NiAs-type SnIr (P63/mmc, hexagonal), (0001) biaxial strain, ε = -1.6% by GGA-PBEsol → atomic volume 18.8 Å^3/atom; vs measured: unstrained SnIr (P63/mmc): volume = 19.05 Å³/atom (diffraction)
rock-salt TaC (Fm-3m), at 4 GPa by GGA-PBE → mean density of states in a window of roughly ±0.2 eV centred on E_F 0.304 states/eV per atom, average Fermi velocity 9.812 10⁵ m/s